crystal  space group  system  method  V/N [Å3/atom]  lab value
Tc3Ir  P63/mmc  -  r2SCAN  14.1  -
ZrTa2C3  P-3m1  -  r2SCAN  11.7  -
Ba2ZnSe3  Pnma  -  r2SCAN  30.1  -
Li7Ti5O12  C2/m  -  r2SCAN  8.9  -
CaO3  P-421m  -  HSE06  10.9  -
Ba5Y2Al2ZrO13  P63/mmc  -  r2SCAN  16.8  -
Hf6Fe16Si7  Fm-3m  -  r2SCAN  13.3  -
scheelite-type HfGeO4  -  -  r2SCANh  10.3  volume = 10.34 Å³/atom (diffraction)
Sr2Cu2CoO2S2  I4/mmm  -  r2SCAN  15.7  volume = 15.68 Å³/atom (diffraction)
Pt2ThO6  P-31m  no spin  r2SCAN  13.2  -
GaV3O9  C2/c  -  r2SCAN+U+rVV10  14.7  -
hexagonal perovskite Ba3MgSb2O9  -  -  r2SCAN  14.3  volume = 14.21 Å³/atom (diffraction)